Simulation summary

hexagonal Ac3Li2Rh7 [No. 194]; r²SCAN; E_f: -0.47 eV per atom
L10 AuCu; GGA-PBE; E_f: -0.05 eV per atom; vs expt.: formation enthalpy -18 kJ/mol (at 320 K, by liquid tin solution calorimetry)
chalcopyrite zinc tin diarsenide; r²SCAN+rVV10; E_f: -0.25 eV per atom; vs expt.: formation enthalpy -58.6 kJ/mol
CsCl-type BiTh; GGA-PBE; E_f: -0.55 eV per atom
orthorhombic HfNiP [No. 62]; r²SCAN; E_f: -1.11 eV per atom
IrGaSn [F-43m]; r²SCAN; E_f: -0.32 eV per atom
orthorhombic Ge3Nd2Ni [No. 25]; r²SCAN; E_f: -0.82 eV per atom
PbHfF8 [C2/m]; r²SCAN+rVV10; E_f: -3.02 eV per atom
orthorhombic BaNNi [No. 57]; r²SCAN; E_f: -0.59 eV per atom
trigonal BiCl14Ge2Na [No. 163]; vdW-DF-cx; E_f: -1.02 eV per atom
HfCl [R-3m]; r²SCAN+rVV10; E_f: -1.54 eV per atom
monoclinic Nb2NiSi2 [No. 8]; r²SCAN; E_f: -0.69 eV per atom
orthorhombic AsFGe3Zn [No. 74]; r²SCAN; E_f: -0.69 eV per atom
tetragonal Dy2Ge5Ru3 [No. 128]; r²SCAN; E_f: -0.68 eV per atom
cubic Co2GeHf [No. 225]; r²SCAN; E_f: -0.43 eV per atom
orthorhombic CdF7Ta [No. 74]; r²SCAN; E_f: -3.13 eV per atom